Calculated properties

In2Sc3N5 in C2/m, monoclinic (-1.5% axial strain in the [001] direction) was studied in PBE, where its longest N bond length in the first coordination shell equals 2.345 Å and its average transverse strain equals 0.316 %.

WV2C3 in P-62c, hexagonal was studied in PBEsol, where its formation energy from the elements equals -0.17 eV/atom.

In the lab, PtS2 (P-3m1) shows a highest zone-centre phonon of 343 cm⁻¹ (film, Raman). Within PET-MAD-S 1.6+D3(BJ) (machine-learned potential), platinum disulphide in P-3m1, trigonal (-1.6% axial strain in the [1-100] direction) (remark: doubtful: it relaxed to a cell whose proportions differ from the given one's by over 8%; without LO-TO splitting) is found to have a maximum zone-center phonon frequency (no LO-TO splitting) of 356 cm⁻¹.

Experiment gives unstrained CuCl (F-43m) a highest zone-centre phonon of 166 cm⁻¹ (4.2 K, inelastic neutron scattering). wurtzite copper monochloride ((0001) biaxial strain, ε_∥ = +1%, ε_⊥ = 0) was studied in PBE (remark: without LO-TO splitting), where its maximum zone-center phonon frequency (no LO-TO splitting) equals 237 cm⁻¹.

Within PW91, ZnHgS2 in P3m1, trigonal is found to have a calculated VBM–CBM gap of 0.46 eV.

Si3GeO8 in Pmm2, orthorhombic was studied in PBE, where its formation energy from the elements equals -2.31 eV/atom.

Measurements on Al0.5Ga1.5O3 (alloy, monoclinic beta, C2/m) find a band gap of 5.15 eV (film, XPS energy loss onset). AlGa3O6 in Cm, monoclinic (under biaxial strain of +1.5% in the (001) plane) was studied in PBE, where its calculated smallest direct gap equals 2.551 eV.

Pt2SSe3 in P2/m, monoclinic (-3% axial strain in the [010] direction) was studied in PBE+D3(BJ), where its unit-cell edge length a equals 6.510 Å, its b-axis length equals 3.608 Å, its lattice constant c equals 9.755 Å, its ρ_calc equals 9.555 g/cm3, its mean nearest-neighbour (NN) spacing equals 2.457 Å and its shortest bond length from S to its first coordination sphere equals 2.408 Å.

A sheet of NiO8Cl2 was studied in HSE06, where its largest atomic spin magnetic moment equals 1.757 Bohr magnetons.

Within LAK, VTiHfN3 in C2, monoclinic is found to have a net spin moment of 0.28 Bohr magnetons per atom.

Sn2CdMgO6 in R3, rhombohedral was studied in PBE0@PBE, where its calculated VBM–CBM gap equals 4.05 eV.

Measurements on SnS0.8Se0.2 (alloy, orthorhombic, Pnma) find a smallest direct gap of 1.2 eV (film, UV-Vis transmission). Sn5S4Se in Immm, orthorhombic (same cell size and shape as Pb5S4Se) was studied in LDA, where its calculated VBM–CBM gap equals 0.00 eV.

Experiment gives Ga2O3 (R-3c) a band gap of 5.1 eV (α, corundum). α-gallium sesquioxide was studied in HSE03, where its calculated VBM–CBM gap equals 4.66 eV.

Experiment gives unstrained CrSi2 (P6222) a smallest direct gap of 0.67 eV (optical absorption). CrSi2 in P6422 (-1.2% uniaxial strain along [0001]) was studied in HSE06, where its calculated smallest direct gap equals 1.603 eV.

Within LDA, Y2InN3 in P-3m1 is found to have a ρ_calc of 6.901 g/cm3, a mean nearest-neighbour (NN) spacing of 2.371 Å, a unit-cell edge length a of 3.380 Å, a lattice constant c of 16.28 Å and an Y-site bond length averaged over the 6 nearest neighbours of 2.391 Å.

In the lab, Si0.5Ge0.5 (diamond-type random alloy, Fd-3m) shows a highest zone-centre phonon of 490 cm⁻¹ (film, 300 K, Raman scattering). zinc-blende SiGe in F-43m was studied in GFN1-xTB (tight binding) (remark: without LO-TO splitting), where its maximum zone-center phonon frequency (no LO-TO splitting) equals 332 cm⁻¹.

Within PBEsol, HfZrGe4Si2O16 in C2/m (-0.75% biaxial strain in the (001) plane) is found to have a calculated VBM–CBM gap of 1.76 eV.

Within PBE, MnNa2Cl4 in Pbam, orthorhombic (uniaxial [001] strain of +3%, laterally clamped) is found to have a net spin moment of 0.71 Bohr magnetons per atom.

tetragonal Mo2B in I4/mcm (+2% biaxial strain in the (001) plane) was studied in r²SCAN, where its ε_zz (z normal to the (001) plane) equals -1.644 %.

Within PET-MAD-S 1.6 (machine-learned potential), Si4C3Ge in Pm, monoclinic (under biaxial strain of +1% in the (001) plane) is found to have a volume of 12.7 Å³ per atom.

Sn4GeSe10 in P-3m1 was studied in MACE-MPA-0+D3(BJ) (machine-learned potential), where its second-order elastic constant C44 equals 7.38 GPa.

Experimentally, unstrained AlSb (F-43m) has a volume of 28.86 Å³/atom (diffraction). Within PBEsol, aluminium antimonide (under biaxial strain of +1.5% in the (111) plane) is found to have a volume of 30.0 Å³ per atom.

cubic perovskite BiAlO3 in Pm-3m (at 2 GPa) was studied in PBEsol+D3(BJ), where its calculated VBM–CBM gap equals 1.63 eV.

Within HSE06, TiGe in F-43m, cubic is found to have a calculated VBM–CBM gap of 0.71 eV.